Simulation summary

Formula & Symmetry & System & Method & Remark & Result & expt. \\
\hline
MgCd3Zn4O8 & Pm & +0.75% uniaxial strain along [001] & MACE-MPA-0 (machine-learned potential) & - & V/N 14.0 Å^3/atom & - \\
CrN & I4/mmm & +3.6% shear strain between [100] and [001] & DFT-PBEsol & - & average nearest-neighbor distance ⟨d$_{NN}$⟩ 2.031 angstrom; shortest N–neighbor distance in the first coordination shell 2.031 angstrom; maximum distance from N to its first-shell neighbors 2.039 angstrom & - \\
TiC & P63mc & - & LAK & doubtful: it includes the strain energy of another functional's geometry & E$_{f}$ -0.54 eV per atom & TiC (NaCl type, Fm-3m): formation enthalpy -184.1 kJ/mol, or -0.95401 eV/atom (298 K) \\
RbNaBeF$_{4}$ (rubidium sodium beryllium fluoride) & P6$_{3}$, no. 173 & - & SevenNet-0 (machine-learned potential) & - & lowest zone-center optical phonon frequency (negative if imaginary) 42.96 cm⁻¹ & - \\
Zn2InGaO5 & P63/mmc & - & PBE+D3(BJ) & - & calculated minimum vertical band gap 1.266 eV & band gap 3.16 eV (powder, diffuse reflectance) \\
Mg$_{4}$CdS$_{4}$Te & R3m, no. 160 & - & PBEsol+D3(BJ) & - & E$_{f}$ -1.20 eV per atom & - \\
Se (selenium) & P3$_{1}$21, no. 152 & +1% uniaxial strain parallel to [11-20] & r2SCAN+D3(BJ) & doubtful: it relaxed to a cell whose proportions differ from the given one's by over 8% & V/N 26.9 Å^3/atom & unstrained Se (P3221): volume 27.10 Å³/atom (diffraction) \\
rhombohedral barium titanate & R3m, no. 160 & +2% [0001] uniaxial strain, lateral dimensions fixed & DFT-PBE & without LO-TO splitting & ω$_{max}$(Γ) 564 cm⁻¹ & unstrained BaTiO3 (R3m): highest zone-centre phonon 522 cm⁻¹ (single crystal, Raman scattering) \\
SnSe2 & P63mc & on the lattice of SnS2 & PBE+D3(BJ) & - & B$_{0}$ 69 GPa & - \\
KRbSn$_{2}$O$_{3}$ (potassium rubidium tin oxide) & R-3m, no. 166 & ε$_{biax}$ = +0.8% in the (0001) plane & DFT (LDA) & without LO-TO splitting & ω$_{max}$(Γ) 706 cm⁻¹ & - \\
HoCr2Al10 & Cmcm & - & DFT-PBE & - & E$_{f}$ -0.20 eV per atom & - \\
ordered WS$_{1.5}$Se$_{0.5}$ & - & atomically thin sheet, uniaxial strain of +1.5% parallel to the shortest primitive vector, no Poisson relaxation & GFN1-xTB (tight binding) & - & E$_{strain}$ 2.325 meV/atom; 2D uniaxial stress σ (positive in tension) 1.617 N/m & - \\
NbWSe$_{2}$Te$_{2}$ & P3m1, no. 156 & - & LDA+SOC & doubtful: it includes the strain energy of another functional's geometry & E$_{f}$ -0.46 eV per atom & - \\
La$_{3}$GdO$_{6}$ (lanthanum gadolinium oxide) & P3m1, no. 156 & - & MACE-MPA-0 (machine-learned potential) & - & lowest zone-center optical phonon frequency (negative if imaginary) 52.39 cm⁻¹ & - \\
ordered Sn$_{0.2}$Si$_{0.8}$C & R3m, no. 160 & - & revPBE & - & electron band mass 0.39 m₀ & - \\
Ag (silver) & Fm-3m, no. 225 & - & GFN1-xTB (tight binding) & - & G$_{VRH}$ 23.51 GPa; polycrystalline Young's modulus (Hill) 65.96 GPa; elastic constant C$_{11}$ 132.9 GPa; elastic constant C$_{12}$ 103.2 GPa; elastic constant C$_{44}$ 31.99 GPa; ν$_{VRH}$ 0.403 & shear modulus 27 GPa (approximate), Young's modulus 80 GPa (bulk), C11 122.2 GPa (single crystal), C12 97.3 GPa (0 K, adiabatic), C44 46 GPa (single crystal, 300 K), Poisson's ratio 0.37 (fcc, 298 K) \\
BaSrTi2O6 & Fm-3m & - & optB88-vdW & - & calculated minimum vertical band gap 1.779 eV & BaSrTi2O6 (alloy, Pm-3m): smallest direct gap 3.96 eV (film, optical transmittance) \\
Ga2TeSe & P63mc & - & PBE+D3(BJ) & - & E$_{f}$ -0.40 eV per atom & - \\
ordered In$_{0.25}$Ga$_{0.25}$Al$_{0.5}$N & Cm, monoclinic & - & DFT (LDA) & - & E$_{f}$ -1.26 eV per atom & - \\
TiNbC & R3m & - & DFT-PBEsol & - & E$_{f}$ -0.61 eV per atom & - \\
In$_{3}$P$_{2}$Sb & P3m1, no. 156 & - & DFT-PBEsol & - & G$_{VRH}$ 25.43 GPa; polycrystalline Young's modulus (Hill) 66.17 GPa; elastic constant C$_{11}$ 93.03 GPa; elastic constant C$_{12}$ 39.05 GPa; elastic constant C$_{13}$ 32.41 GPa; elastic constant C$_{33}$ 105.5 GPa & - \\
FeIr$_{3}$PtNi$_{3}$ intermetallic & P-4m2, no. 115 & - & DFT (r2SCAN) & - & electronic density of states near the Fermi level (within about 0.2 eV) 0.991 states/eV per atom; spin polarization near the Fermi level 5.48 %; max. atomic spin moment m$_{s}$ 3.019 Bohr magnetons & - \\
Co$_{2}$NiSiGe & P-6m2, no. 187 & ε$_{biax}$ = +3% in the (0001) plane & SevenNet-l3i5 (machine-learned potential) & - & E$_{strain}$ 19.95 meV/atom; mean in-plane stress σ$_{∥}$ (positive = tensile) 8.581 GPa & - \\
MnFePtNi intermetallic & Pmmm, no. 47 & - & DFT-PBE & not the ground state & electronic density of states near the Fermi level (within about 0.2 eV) 1.091 states/eV per atom; spin polarization near the Fermi level 26.80 %; max. atomic spin moment m$_{s}$ 2.687 Bohr magnetons & - \\
PX-phase lead titanate & - & +2% [001] uniaxial strain, lateral dimensions fixed & DFT-PBE & - & average nearest-neighbor distance ⟨d$_{NN}$⟩ 1.933 angstrom; shortest Ti–neighbor distance in the first coordination shell 1.777 angstrom; maximum distance from Ti to its first-shell neighbors 1.994 angstrom & - \\
Zr$_{2}$NiZnAl$_{2}$ intermetallic & C2/m, no. 12 & - & DFT-PBEsol & - & a 9.897 angstrom; lattice constant b 3.807 angstrom; lattice parameter c 5.247 angstrom; mass density 6.059 g/cm3; average nearest-neighbor distance ⟨d$_{NN}$⟩ 2.556 angstrom; conventional unit cell angle β 91.94 degrees & - \\
rutile tungsten dioxide & - & - & DFT-PBE & - & mass density 10.56 g/cm3; average nearest-neighbor distance ⟨d$_{NN}$⟩ 1.986 angstrom; a 5.008 angstrom; lattice parameter c 2.706 angstrom; average distance from the W site to its 6 nearest neighbors 2.036 angstrom & WO2 (monoclinic, P21/c): density 10.8 g/cm³ (298 K) \\
NiSi (nickel monosilicide) & Pmmn, no. 59 & +3.6% (010) biaxial strain, out-of-plane dimension fixed & DFT-PBEsol & - & lowest zone-center optical phonon frequency (negative if imaginary) 160.4 cm⁻¹ & - \\
CuAlO$_{2}$ (copper aluminum oxide) & R-3m, no. 166 & - & DFT-PBEsol & - & V/N 9.2 Å^3/atom & volume 10.04 Å³/atom (diffraction) \\
Sc2Ta2Al3 & P6/mmm & +0.5% biaxial strain in the (0001) plane & DFT (LDA) & - & electronic density of states near the Fermi level (within about 0.2 eV) 0.595 states/eV per atom & - \\
B2 MoTa & - & - & DFT-PBEsol & - & V/N 16.3 Å^3/atom & - \\
VSe & P63mc & - & DFT-PBEsol & - & mass density 4.691 g/cm3; average nearest-neighbor distance ⟨d$_{NN}$⟩ 2.460 angstrom; a 3.915 angstrom; lattice parameter c 6.929 angstrom; minimum distance from V to any other atom 2.460 angstrom & - \\